EuLu2Se4 (Pnma): calculated and measured properties

Density: measured: 7.17 g/cm³ (CaFe2O4 type, X-ray density) | calculated: r²SCAN+rVV10 7.53 g/cm³
Band gap: measured: 1.7 eV (optical) | calculated: HSE06 1.74 eV; r²SCAN+rVV10 0.19 eV